{"compound": "ZrNbCN", "space_group": "P4/mmm", "method": "PBE", "volume [Å³/atom]": 11.7}
{"compound": "bismuth scandate", "space_group": "R3c, #161", "system": "at 3 GPa", "method": "PBE", "volume [Å³/atom]": 13.7, "experiment": "BiScO3 (C2) at ambient pressure: volume 13.73 Å³/atom (diffraction)"}
{"compound": "Co6PtFe", "space_group": "P4/mmm, #123", "method": "PBEsol", "volume [Å³/atom]": 11.2}
{"compound": "NbWMgKO6", "space_group": "F-43m, #216", "method": "r2SCAN", "volume [Å³/atom]": 12.4}
{"compound": "CsCl-type cesium iodide", "method": "r2SCAN", "volume [Å³/atom]": 49.1, "experiment": "volume 47.62 Å³/atom (diffraction)"}
{"compound": "magnesium germanium nitride", "space_group": "R3m, #160", "method": "PET-OMAD-S+D3(BJ) (machine-learned potential)", "volume [Å³/atom]": 11.7}
{"compound": "AlCaLiAs2", "space_group": "Pmmm, #47", "method": "PBE+D4", "volume [Å³/atom]": 25.9}
{"compound": "TiNaNBr", "space_group": "R3m, #160", "method": "PET-OMat-S (machine-learned potential)", "volume [Å³/atom]": 16.6}